First-principles data

- O6PbSrTi2 (Pmm2), under uniaxial strain of +1.2% in the [010] direction: SevenNet-l3i5 (machine-learned potential) volume 14 Å³ per atom
- GeHf2O6 (C2), biaxial ε∥ = +2.4%, (100) plane: DFT (PBE) energy relative to the unstrained cell 2.254 meV/atom, mean in-plane stress, positive in tension 1.127 GPa
- CoF4Li (P2_1/c), under uniaxial strain of +1% in the [100] direction: DFT (PBE) (remark: not the ground state) lattice constant a 5.560 Å, lattice constant b 4.755 Å, lattice constant c 5.633 Å, density 3.487 g/cm³, mean distance to the nearest neighbour 1.926 Å, shortest distance from Li to its first shell of neighbours 2.018 Å [measured: CoF4Li (P21/c): a = 5.447, c = 5.54 Å (Guinier X-ray powder diffraction, on the paper's own axes)]
- AsBiGe2Te5 (P3m1): rev-vdW-DF2 volume 29 Å³ per atom